Calculated properties

PBEsol gives AlMg2NO2 (Cmc21, orthorhombic) an average volume per atom of 11 Å3/atom. PBEsol predicts that Ga2InNi3Ti3 (Amm2, orthorhombic) has an average volume per atom of 14 Å3/atom. LDA predicts that Cu3Pt2 (C2/m, monoclinic) has an average volume per atom of 13 Å3/atom. HSE06 gives Cu4Ag (I4/m, tetragonal) an average volume per atom of 13 Å3/atom. rVV10 gives As2OSe2 (P21, monoclinic) an average volume per atom of 22 Å3/atom. HSE06 gives WTa2Ti (C2, monoclinic) an average volume per atom of 17 Å3/atom. PET-OMat-S (machine-learned potential) gives CGe7 (Pmm2, orthorhombic) an average volume per atom of 20 Å3/atom. SevenNet-0 (machine-learned potential) predicts that Cd2Li2PSb (R3m, rhombohedral) has an average volume per atom of 22 Å3/atom. PBEsol gives InGa3NAs3 (Amm2, orthorhombic) an average volume per atom of 21 Å3/atom. OFR2 gives Al4CuIr (P4/mcc, tetragonal) an average volume per atom of 15 Å3/atom. r2SCAN predicts that RhCu2In (P4/mmm) (+2.4% uniaxial strain along [001]) has an average volume per atom of 14 Å3/atom. PBEsol predicts that Co2Nb (Fd-3m, cubic) has an average volume per atom of 12 Å3/atom. As measured, it has a volume of 12.95 Å³/atom (diffraction).